1. orthorhombic Cs<sub>3</sub>O<sub>4</sub> (Fdd2, No. 43): r2SCAN+rVV10 (remark: the magnetic order is undecided) largest atomic magnetic moment 0.19 Bohr magnetons, saturation magnetization 0.07 T, energy gain of the FM state over the most stable alternative spin configuration 2 meV per magnetic atom
2. tetragonal Pd<sub>2</sub>LaO<sub>4</sub> (I4<sub>1</sub>/a, No. 88): r2SCAN (remark: the magnetic order is undecided) largest atomic magnetic moment 0.13 Bohr magnetons, saturation magnetization 0.06 T, abs((N_↑ − N_↓)/(N_↑ + N_↓)) at E<sub>F</sub> 28 %, energy gain of the FM state over the most stable alternative spin configuration 4 meV per magnetic atom
3. orthorhombic V<sub>3</sub>ZnO<sub>7</sub> (Pnma, No. 62): r2SCAN largest atomic magnetic moment 0.72 Bohr magnetons, saturation magnetization 0.26 T, energy gain of the FM state over the most stable alternative spin configuration 1 meV per magnetic atom
4. rhombohedral FeMn<sub>3</sub>Si<sub>4</sub> (R3, No. 146): r2SCAN largest atomic magnetic moment 2.11 Bohr magnetons, saturation magnetization 0.91 T, abs((N_↑ − N_↓)/(N_↑ + N_↓)) at E<sub>F</sub> 53 %, energy gain of the FM state over the most stable alternative spin configuration 55 meV per magnetic atom
5. rhombohedral Gd<sub>2</sub>O<sub>3</sub> (R-3, No. 148): r2SCAN (remark: the magnetic order is undecided) largest atomic magnetic moment 6.85 Bohr magnetons, saturation magnetization 0.52 T, energy gain of the FM state over the most stable alternative spin configuration -4.3 meV per magnetic atom
6. cubic NpBa<sub>6</sub>O<sub>8</sub> (Fm-3m, No. 225): r2SCAN (remark: the magnetic order is undecided) largest atomic magnetic moment 2.58 Bohr magnetons, saturation magnetization 0.00 T
7. BaSrMn2O6 (P63/mmc): r2SCAN+U largest atomic magnetic moment 2.54 Bohr magnetons, saturation magnetization 0.00 T, energy gain of the FM state over the most stable alternative spin configuration -60 meV per magnetic atom
8. orthorhombic Ni<sub>2</sub>CoTa (Pmmn, No. 59): r2SCAN largest atomic magnetic moment 1.39 Bohr magnetons, saturation magnetization 0.00 T, abs((N_↑ − N_↓)/(N_↑ + N_↓)) at E<sub>F</sub> 0.00 %, energy gain of the FM state over the most stable alternative spin configuration -84 meV per magnetic atom
9. cubic Co<sub>7</sub>V (Fm-3m, No. 225): r2SCAN largest atomic magnetic moment 2.07 Bohr magnetons, saturation magnetization 1.29 T, abs((N_↑ − N_↓)/(N_↑ + N_↓)) at E<sub>F</sub> 76 %
10. orthorhombic Co<sub>5</sub>LaGe<sub>3</sub> (Cmcm, No. 63): r2SCAN (remark: the magnetic order is undecided) largest atomic magnetic moment 1.82 Bohr magnetons, saturation magnetization 0.00 T, abs((N_↑ − N_↓)/(N_↑ + N_↓)) at E<sub>F</sub> 0.00 %, energy gain of the FM state over the most stable alternative spin configuration 0.0 meV per magnetic atom
11. Heusler TiMnCo2 (Fm-3m): r2SCAN largest atomic magnetic moment 3.35 Bohr magnetons, saturation magnetization 1.17 T, abs((N_↑ − N_↓)/(N_↑ + N_↓)) at E<sub>F</sub> 84 %, energy gain of the FM state over the most stable alternative spin configuration 163 meV per magnetic atom
12. cubic MnSrO<sub>3</sub> (Pm-3m, No. 221): r2SCAN largest atomic magnetic moment 2.39 Bohr magnetons, saturation magnetization 0.00 T, energy gain of the FM state over the most stable alternative spin configuration -107 meV per magnetic atom [observed: ordered moment = 2.6 μB (for Mn, 77 K, neutron diffraction)]
13. rhombohedral ZrPdF<sub>6</sub> (R-3, No. 148): r2SCAN largest atomic magnetic moment 1.47 Bohr magnetons, saturation magnetization 0.00 T, energy gain of the FM state over the most stable alternative spin configuration -6 meV per magnetic atom
14. trigonal MnBaTeO<sub>6</sub> (P312, No. 149): r2SCAN (remark: the magnetic order is undecided) largest atomic magnetic moment 2.52 Bohr magnetons, saturation magnetization 0.27 T
15. tetragonal Ni<sub>4</sub>TiP<sub>2</sub> (P4<sub>2</sub>/mnm, No. 136): r2SCAN largest atomic magnetic moment 0.29 Bohr magnetons, saturation magnetization 0.10 T, abs((N_↑ − N_↓)/(N_↑ + N_↓)) at E<sub>F</sub> 0.00 %, energy gain of the FM state over the most stable alternative spin configuration 6 meV per magnetic atom
16. Co(C6H6O2N4S)2(NO3)2 (P-1): r2SCAN (remark: the magnetic order is undecided) largest atomic magnetic moment 2.57 Bohr magnetons, saturation magnetization 0.07 T, energy gain of the FM state over the most stable alternative spin configuration 0.0 meV per magnetic atom
17. orthorhombic Sc<sub>3</sub>Se (Pnma, No. 62): r2SCAN largest atomic magnetic moment 0.24 Bohr magnetons, saturation magnetization 0.00 T, abs((N_↑ − N_↓)/(N_↑ + N_↓)) at E<sub>F</sub> 0.00 %, energy gain of the FM state over the most stable alternative spin configuration -18 meV per magnetic atom
18. hexagonal CrHfB<sub>4</sub> (P6/mmm, No. 191): r2SCAN largest atomic magnetic moment 2.14 Bohr magnetons, saturation magnetization 0.46 T, abs((N_↑ − N_↓)/(N_↑ + N_↓)) at E<sub>F</sub> 57 %, energy gain of the FM state over the most stable alternative spin configuration 34 meV per magnetic atom
19. Ti2V(PO4)3 (Cmcm): r2SCAN+U largest atomic magnetic moment 1.52 Bohr magnetons, saturation magnetization 0.00 T, energy gain of the FM state over the most stable alternative spin configuration -22 meV per magnetic atom
20. orthorhombic VSCl (Pmmn, No. 59): r2SCAN (remark: the magnetic order is undecided) largest atomic magnetic moment 1.77 Bohr magnetons, saturation magnetization 0.36 T
21. trigonal Ir<sub>2</sub>PbO<sub>6</sub> (P-31m, No. 162): r2SCAN largest atomic magnetic moment 0.43 Bohr magnetons, saturation magnetization 0.19 T, abs((N_↑ − N_↓)/(N_↑ + N_↓)) at E<sub>F</sub> 67 %, energy gain of the FM state over the most stable alternative spin configuration 5 meV per magnetic atom
22. tetragonal GaZnCo (P4/nmm, No. 129): r2SCAN largest atomic magnetic moment 0.92 Bohr magnetons, saturation magnetization 0.00 T, abs((N_↑ − N_↓)/(N_↑ + N_↓)) at E<sub>F</sub> 0.00 %, energy gain of the FM state over the most stable alternative spin configuration -5 meV per magnetic atom
23. triclinic SrNi<sub>2</sub>P<sub>2</sub>O<sub>8</sub> (P-1, No. 2): r2SCAN+U largest atomic magnetic moment 1.71 Bohr magnetons, saturation magnetization 0.00 T, energy gain of the FM state over the most stable alternative spin configuration -3 meV per magnetic atom
24. rhombohedral Ta<sub>4</sub>Ti (R-3m, No. 166): r2SCAN (remark: the magnetic order is undecided) largest atomic magnetic moment 0.36 Bohr magnetons, saturation magnetization 0.07 T, abs((N_↑ − N_↓)/(N_↑ + N_↓)) at E<sub>F</sub> 4 %, energy gain of the FM state over the most stable alternative spin configuration 3 meV per magnetic atom